Simulation summary

[PBEsol] ordered AlTa₀.₅Nb₀.₅O₄ (space group Cmmm, No. 65): volume = 10 Å³ per atom
[PET-OMat-S (machine-learned potential)] hcp zirconium: volume = 23 Å³ per atom [experiment: volume = 23.28 Å³/atom (diffraction)]